Computed values

crystal, space group, system, observed, method, remark, K0 [GPa]
ZnSiN2, R3m, -, -, DFT-PBE, -, 168
Cd3BeS3Se, R3m, -, -, PET-OMAD-S (machine-learned potential), -, 64
bct Sn, I4/mmm, -, "bulk modulus 56.65 GPa (body-centered tetragonal, high-pressure phase, extrapolated to zero pressure, diamond anvil XRD)", DFT-r2SCAN, doubtful: it relaxed to a cell whose proportions differ from the given one's by over 8%, 50
HfGeSi2O8, Immm, -, -, LAK, -, 266
LuBiIn2O6, P-3m1, -, -, MACE-MPA-0 (machine-learned potential), -, 142
HfVN2, P3m1, -, -, MACE-MPA-0 (machine-learned potential), -, 243
TaNbC2, P-6, -, -, PET-OMAD-S (machine-learned potential), -, 266
simple cubic elemental bismuth, Pm-3m, -, Bi (R-3m): bulk modulus 30 GPa, DFT-PBE, -, 47
PtMn3, Pm-3m, -, bulk modulus 111 GPa, SevenNet-l3i5 (machine-learned potential), -, 262
tetragonal lead titanium oxide, P4mm, -, "bulk modulus 88 GPa (tetragonal perovskite, single crystal, Brillouin light scattering)", DFT-PBEsol, -, 81
zinc-blende ZnTe, -, -, bulk modulus 50 GPa, LDA+U, -, 56
Sc2Ag5Al, R-3m, -, -, PET-OMat-S (machine-learned potential), -, 89
ZrC (zirconium monocarbide), Fm-3m, lattice parameters set to ZrN values, unstrained ZrC (Fm-3m): bulk modulus 206 GPa (298 K), DFT-PBE, -, 291
Co2Ag, P-3m1, -, -, EAM (force field), -, 154
ZrSiO4 (zirconium orthosilicate), Cmmm, -, "ZrSiO4 (zircon, I41/amd): bulk modulus 227.9 GPa (single crystal, 298 K, adiabatic, nonmetamict)", SevenNet-l3i5 (machine-learned potential), -, 247
NbP (niobium monophosphide), P-6m2, -, NbP (I41md): bulk modulus 207 GPa (synchrotron XRD in a diamond anvil cell), optB88-vdW, -, 180
SrCaSn2O6, P4/mmm, -, -, SevenNet-l3i5 (machine-learned potential), -, 147
Fe3Al3S4O4, R3m, -, -, PET-OMat-S (machine-learned potential), -, 109
CuAl3, Cmmm, -, -, DFT-PBE, -, 93
MnVC2, P-6m2, -, -, MACE-MPA-0 (machine-learned potential), -, 285
V2RuCoSi2, R-3m, -, -, SevenNet-0 (machine-learned potential), -, 178
α-cobalt metal, P6_3/mmc, -, bulk modulus 191 GPa (298 K), MEAM (force field), -, 195
CdZnTe2, P-4m2, lattice parameters set to HgZnTe2 values, -, DFT-PBE, -, 38
SnSi4C5, P3m1, -, -, PET-OMAD-S (machine-learned potential), -, 192